{"formula": "MgSc2Co2", "sg": "Immm", "case": "at 1.5 GPa", "xc": "TM", "density of states within about 0.2 eV of the Fermi level [states/eV per atom]": 0.668}
{"formula": "monoclinic Cu2SiS3", "xc": "HSE06", "calculated band gap [eV]": 2.47, "measured": "band gap 2.56 eV (powder)"}
{"formula": "half-Heusler ZrNiGe", "sg": "F-43m, no. 216", "xc": "DD-RSH-CAM", "calculated smallest direct gap [eV]": 0.957}
{"formula": "Sc3 Sn1 Te2", "sg": "Immm, no. 71", "xc": "WC", "remark": "doubtful: it includes the strain energy of another functional's geometry", "energy of formation [eV per atom]": -1.04}
{"formula": "delafossite PtCoO2", "case": "at a pressure of 5 GPa", "xc": "r2SCAN", "density of states within about 0.2 eV of the Fermi level [states/eV per atom]": 0.126}
{"formula": "MgCoSb", "sg": "F-43m", "xc": "PET-OMat-S (machine-learned potential)", "lowest optical phonon at the zone centre (negative if imaginary) [cm⁻¹]": 183.7}
{"formula": "Ge1 In1 N2 Ta4", "sg": "P-6m2, no. 187", "xc": "PET-OMat-S (machine-learned potential)", "shear modulus (Hill average) [GPa]": 72.51, "Young's modulus (Hill average) [GPa]": 188.8, "elastic constant C11 [GPa]": 216.0, "elastic constant C12 [GPa]": 85.89, "elastic constant C13 [GPa]": 151.9, "elastic constant C33 [GPa]": 291.9}
{"formula": "As2 Ga1 In3 N2", "sg": "Cm, no. 8", "xc": "r2SCAN", "shortest distance from N to its first shell of neighbours [Å]": 1.988, "longest distance from N to its first shell of neighbours [Å]": 2.263}